AuP$_2$Y (space group I$\bar{4}$m2), at the lattice parameters of YNiP$_2$
functional: r²SCAN
mean nearest-neighbour distance: 2.322 Å
average distance from the Au site to its 4 nearest neighbors: 2.280 Å

CaMgO$_8$W$_2$ (space group I$\bar{4}$)
functional: PBEsol
max. Γ phonon freq. (computed cell): 896.0 cm^-1

CCaCsFO$_3$ (space group P$\bar{6}$m2)
functional: r²SCAN
cell volume per atom: 16.2 Å^3/atom
experiment: CCaCsFO3 (P-62m): volume = 16.19 Å³/atom (293 K, diffraction)

Zr6GaZn (space group P-6m2)
functional: HSE06
remark: doubtful: it includes the strain energy of another functional's geometry
formation energy per atom: -0.19 eV per atom

Ba$_4$PPt (space group P2/m), -1% (010) biaxial strain
functional: rMGGAC
DOS near E$_F$ (about ±0.2 eV): 0.612 states/eV per atom

Mg$_6$O$_3$SSe$_2$ (space group P1), 6 GPa
functional: LDA
calculated E$_g$^dir: 2.731 eV

CaINSr (space group P$\bar{3}$m1), under biaxial strain of -1.5% in the (0001) plane, other dimensions fixed
functional: r²SCAN
remark: without LO-TO splitting
maximum zone-center phonon frequency (no LO-TO splitting): 460 cm^-1

Al$_5$AsSb$_4$ (space group Imm2), 1 GPa
functional: r²SCAN
lowest optical phonon frequency at Γ (imaginary shown as negative): 58.49 cm^-1
directionally averaged lattice thermal conductivity κ$_L$ at 300 K: 36.91 W m-1 K-1
κ$_l$,avg (300 K, no isotope scattering): 37.78 W m-1 K-1

TaZr2Mo5 (space group I4/mmm)
functional: PET-OMAD-S (machine-learned potential)
remark: without LO-TO splitting
maximum zone-center phonon frequency (no LO-TO splitting): 232 cm^-1

CdPdAu6 (space group I4/mmm), at 2 GPa
functional: r²SCAN
cell volume per atom: 17.2 Å^3/atom

zinc cyanamide (space group R$\bar{3}$m)
functional: HSE06+BSE
binding energy of the first direct exciton: 0.538 eV
BSE refractive index at 589 nm: 2.202

cubic titanium trialuminide, strained +3% in shear between [110] and [001]
functional: TM
DOS near E$_F$ (about ±0.2 eV): 0.580 states/eV per atom
mean Fermi speed: 5.158 10⁵ m/s
elastic strain energy: 4.109 meV/atom
shear stress τ: 2.829 GPa

AgPtTi$_4$ (space group Cmmm)
functional: PBEsol
DOS near E$_F$ (about ±0.2 eV): 0.802 states/eV per atom
arithmetic mean of the Voigt and Reuss shear moduli: 56.39 GPa
VRH-averaged elastic modulus E: 150.6 GPa
Poisson's ratio (Voigt–Reuss–Hill average): 0.336
isotropic aggregate V$_P$: 5.160 km s⁻¹
shear sound speed (polycrystalline): 2.567 km s⁻¹

NOP (space group I2$_1$2$_1$2$_1$)
functional: HSE06
calculated E$_g$: 6.87 eV

HfMoRhZr (space group P4mm)
functional: HSE06
formation energy per atom: -0.55 eV per atom

Sr2NbO4 (space group I4/mmm), +2% uniaxial strain along [110], other dimensions held
functional: PBEsol
remark: without LO-TO splitting
maximum zone-center phonon frequency (no LO-TO splitting): 599 cm^-1

ClO$_3$ScSe (space group P2$_1$/m)
functional: SevenNet-l3i5 (machine-learned potential)
formation energy per atom: -1.89 eV per atom

Mg$_2$Se$_2$SiTe$_2$ (space group Fmm2)
functional: PBEsol
total (electronic + ionic) dielectric constant: 8.7

calcium fluoride (space group Fm$\bar{3}$m), input symmetry Immm
functional: B3PW91
remark: doubtful: it includes the strain energy of another functional's geometry
energy difference ΔE with respect to the fluorite structure: -0.530 meV/atom

In2GaP2As (space group P3m1)
functional: PET-OMAD-S (machine-learned potential)
formation energy per atom: -0.21 eV per atom

Mn$_3$RuSn$_8$ (space group P422)
functional: MS2
remark: doubtful: it includes the strain energy of another functional's geometry
mixing energy relative to MnSn$_2$ and RuSn$_2$ in the I4/mcm structure: -34.43 meV/atom

NbSi2 (space group Cmcm)
functional: r2SCAN+SOC
cell volume per atom: 15.0 Å^3/atom
experiment: NbSi2 (P6222): volume = 14.60 Å³/atom (diffraction)

Ruddlesden-Popper Fe$_2$O$_6$Sr$_3$, strained +3% in shear between [001] and [110]
functional: PBEsol+DMFT
remark: not the ground state
largest lasting magnetic moment of any d shell in the paramagnetic regime: 4.626 Bohr magnetons
maximum equal-time d-shell moment: 4.661 Bohr magnetons

RuV$_7$ (space group Im$\bar{3}$m)
functional: MACE-MPA-0 (machine-learned potential)
remark: without LO-TO splitting
maximum zone-center phonon frequency (no LO-TO splitting): 268 cm^-1

Au$_2$S$_3$SeSiSr (space group P1)
functional: PET-MAD-S 1.6 (machine-learned potential)
arithmetic mean of the Voigt and Reuss shear moduli: 10.10 GPa
VRH-averaged elastic modulus E: 27.00 GPa
Poisson's ratio (Voigt–Reuss–Hill average): 0.337
isotropic aggregate V$_P$: 2.666 km s⁻¹
shear sound speed (polycrystalline): 1.322 km s⁻¹
θ$_D$ from elastic constants: 151.9 K

Ge$_3$LaRh (space group I4mm), at the lattice parameters of LaCoGe$_3$
functional: PBEsol
lowest optical phonon frequency at Γ (imaginary shown as negative): 111.6 cm^-1

AlBaPd$_2$ (space group P6$_3$/mmc)
functional: PBEsol
cell volume per atom: 23.0 Å^3/atom

Sc2GeSb2Te7 (space group P-3m1), +2% biaxial strain in the (0001) plane
functional: rVV10
remark: without LO-TO splitting
maximum zone-center phonon frequency (no LO-TO splitting): 209 cm^-1

As$_5$In$_7$PSb (space group R3m)
functional: PET-OMat-S (machine-learned potential)
arithmetic mean of the Voigt and Reuss shear moduli: 23.63 GPa
VRH-averaged elastic modulus E: 60.74 GPa
elastic stiffness c11: 82.68 GPa
elastic stiffness c12: 31.43 GPa
elastic stiffness c13: 26.41 GPa
elastic stiffness c33: 90.96 GPa

MgTe$_2$Zn (space group P$\bar{4}$m2), -2.25% (001) biaxial strain
functional: HSE06
calculated E$_g$: 2.64 eV

AlCuIrNb (space group F$\bar{4}$3m)
functional: PBEsol
arithmetic mean of the Voigt and Reuss shear moduli: 33.11 GPa
VRH-averaged elastic modulus E: 94.47 GPa
elastic stiffness c11: 222.5 GPa
elastic stiffness c12: 210.9 GPa
elastic stiffness c44: 84.65 GPa
Poisson's ratio (Voigt–Reuss–Hill average): 0.427

GaOsTl (space group I4mm)
functional: vdW-DF-cx
DOS near E$_F$ (about ±0.2 eV): 0.242 states/eV per atom
mean Fermi speed: 4.829 10⁵ m/s